{"formula": "rutile ZnF₂", "xc": "RPBE", "bulk modulus [GPa]": 78, "measured": "bulk modulus 110.54 GPa (rutile, 298 K, adiabatic, Hill average of single-crystal constants, ultrasonic pulse)"}
{"formula": "columbite-(Mn) (MnNb₂O₆)", "xc": "PBE+D3", "remark": "D3 may have made this false", "volume [Å³ per atom]": 11.7, "measured": "volume 11.73 Å³/atom (diffraction)"}
{"formula": "AlB2-type ScB₂", "xc": "SCAN", "isotropic shear modulus [GPa]": 206, "isotropic Young's modulus [GPa]": 460, "isotropic Poisson's ratio": 0.115, "elastic constant C11 [GPa]": 522, "elastic constant C12 [GPa]": 48.5, "elastic constant C13 [GPa]": 65.5, "measured": "Young's modulus 480 GPa (experiment quoted from Levchenko et al.)"}
{"formula": "rutile SnO₂", "sg": "#136", "xc": "vdW-DF2", "remark": "without LO-TO splitting", "top optical phonon [cm⁻¹]": 673, "measured": "highest zone-centre phonon 782 cm⁻¹ (rutile, single crystal, B2g, Raman active)"}
{"formula": "tetragonal Pb₃O₄", "case": "at the r²SCAN equilibrium geometry", "xc": "HSE06", "calculated least direct gap [eV]": 2.16}
{"formula": "perovskite KCuF₃", "sg": "#140", "xc": "LDA", "net moment [μB per atom]": 0.00}
{"formula": "orthorhombic barium zinc fluoride (BaZnF₄)", "sg": "#36", "xc": "BLYP", "elastic constant C33 [GPa]": 69.7, "elastic constant C44 [GPa]": 14.5, "elastic constant C66 [GPa]": 24.2}
{"formula": "monoclinic WO₂", "sg": "#14", "xc": "PBEsol", "energy of formation [eV per atom]": -2.01, "measured": "formation enthalpy -570 kJ/mol (298 K)"}